DFT results

1. NiAs-type CrSb (P63/mmc): DFT-PBE (remark: doubtful) Fermi-surface average of v$_F$ 4.411 10⁵ m/s
2. Al1 La2 O6 Sc1 (P4/mmm), pressurized to 4.5 GPa: r2SCANh calculated minimum vertical band gap 4.220 eV
3. Hf1 Mo1 O5 (Pm): DFT-PBEsol (remark: without LO-TO splitting) ω$_{max}$(Γ) 870 cm-1
4. Hf1 O3 Zn1 (R3c): RPBE calculated minimum vertical band gap 3.588 eV
5. Co1 Pt3 Si4 (Pm), (001)-plane biaxial strain: +1.5%: DFT (LDA) density of states N(E) averaged over approximately E$_F$ ± 0.2 eV 0.278 states/eV per atom
6. scheelite-type AgTcO4 (I41/a), at 3 GPa: DFT-HSE06 calculated minimum vertical band gap 2.672 eV
7. Ti3C2Ge (P63/mmc): DFT-r2SCAN density of states N(E) averaged over approximately E$_F$ ± 0.4 eV 0.297 states/eV per atom
8. Co3 Ge4 Ni1 (R3), (0001)-plane biaxial strain: +1.6%, cell clamped out of plane: DFT-PBE (remark: doubtful: the k-mesh, or the interpolation on it, may be too coarse) density of states N(E) averaged over approximately E$_F$ ± 0.2 eV 0.451 states/eV per atom
9. InGa2P3 (P3m1), -3.6% biaxial strain in the (11-20) plane, other dimensions held: GFN1-xTB (tight binding) strain energy per atom 35.85 meV per atom, average in-plane stress (σ$_{xx}$ + σ$_{yy}$)/2 (tensile > 0) -7.347 GPa
10. Zn2HfSnN4 (Pc), at 8 GPa: DFT-PBE longest Sn bond length in the first coordination shell 2.064 Å, relative volume change -5.096 %
11. Ga1 In3 Sb4 (P$\bar{4}$3m): DFT-PBE mean atomic volume 34.8 Å3/atom
12. Ru3Ni (Cmc21): PET-OMat-S (machine-learned potential) mean atomic volume 13.1 Å3/atom
13. Au2AgInSn4 (Pmn21), at 0.5 GPa: DFT-PBEsol density of states N(E) averaged over approximately E$_F$ ± 0.4 eV 0.413 states/eV per atom
14. Ba1 O8 P2 Sr2 (R$\bar{3}$m), (0001)-plane biaxial strain: +1.5%: SevenNet-l3i5+D3(BJ) (machine-learned potential) strain energy per atom 2.936 meV per atom, average in-plane stress (σ$_{xx}$ + σ$_{yy}$)/2 (tensile > 0) 2.274 GPa
15. As1 P1 S6 V2 (Cm): PBE+D3(BJ) a-axis lattice constant 5.964 Å, lattice parameter b 10.64 Å, unit-cell parameter c 6.453 Å, ρ$_{calc}$ 3.445 g/cm³, average nearest-neighbor distance ⟨d$_{NN}$⟩ 2.226 Å, lattice angle β of the conventional cell 109.6 degrees
16. Te4 V1 W1, sheet, in the unit cell of WMoTe$_4$: BLYP total magnetic moment per atom 0.09 Bohr magnetons per atom
17. C5 Pb1 Si4 (R3m): DFT-r2SCAN (remark: doubtful: it includes the strain energy of another functional's geometry) formation energy per atom 0.19 eV/atom
18. CaCO3 (Ama2), at 5 GPa: GW (G0W0 from PBE) calculated band-gap energy 7.66 eV
19. Al1 As3 Bi1 In3 (Amm2): PW91 (remark: doubtful: it includes the strain energy of another functional's geometry) formation energy per atom -0.17 eV/atom
20. 1T-niobium ditelluride (P$\bar{3}$m1), (0001)-plane biaxial strain: -3%: vdW-DF-C09 mean atomic volume 25.6 Å3/atom; vs expt.: unstrained NbTe2 (C2/m): volume = 26.20 Å³/atom (diffraction)
21. Mo1 S2 Se2 Ta1 (P$\bar{6}$m2), (0001)-plane biaxial strain: -3%, cell clamped out of plane: PBE+D3(BJ) calculated band-gap energy 0.00 eV
22. C1 Cr3 N3 Ru1 (P3m1): DFT-PBEsol formation energy per atom -0.31 eV/atom
23. Al6 Ta1 Ti1 (C2/m), (001)-plane biaxial strain: +2%: DFT-PBE calculated band-gap energy 0.00 eV
24. C3 Nb4 (R$\bar{3}$m), -1% uniaxial deformation along [11$\bar{2}$0]: DFT-PBEsol (remark: doubtful: the cells may differ in a second way, such as a distortion that only some of them made, so their differences needn't come from the stated change) mean atomic volume 12.2 Å3/atom
25. O6 Pb2 Sn1 Ti1 (P4/mmm), pressurized to 4 GPa: DFT-PBEsol m$_h$* (harmonic average over directions) 0.454 m₀
26. iron diantimonide (Fmmm): LDA (VWN) (remark: not the ground state) density of states N(E) averaged over approximately E$_F$ ± 0.4 eV 1.045 states/eV per atom, maximum spin magnetic moment on a single atom 2.042 μB
27. stishovite (silica): DFT-PBE effective mass of electrons 0.44 m₀; vs expt.: SiO2 (amorphous): electron mass = 0.5 m_e (film, tunnelling effective mass, thermally grown thin oxide, Fowler-Nordheim tunnelling)
28. Ca1 In1 N2 Tl1 (Cm): DFT-PBE calculated band-gap energy 0.31 eV
29. spinel MgRh$_2$O$_4$ (Fd$\bar{3}$m): DFT-PBEsol m$_h$* (harmonic average over directions) 2.830 m₀
30. Mo3 Ni1 Ru6 (P3m1), +1% uniaxial deformation along [1$\bar{1}$00]: DFT-PBEsol unit-cell parameter c 21.49 Å, ρ$_{calc}$ 11.49 g/cm³, average nearest-neighbor distance ⟨d$_{NN}$⟩ 2.614 Å, minimum distance from Ru to its nearest neighbors 2.534 Å, longest Ru bond length in the first coordination shell 2.731 Å, average Poisson strain -0.326 %
31. BiO2 (P42/mnm), started as Imma: WC density of states N(E) averaged over approximately E$_F$ ± 0.4 eV 0.358 states/eV per atom
32. Heusler TiFe$_2$Sn, (001)-plane biaxial strain: -2.4%: DFT-r2SCAN calculated minimum vertical band gap 0.260 eV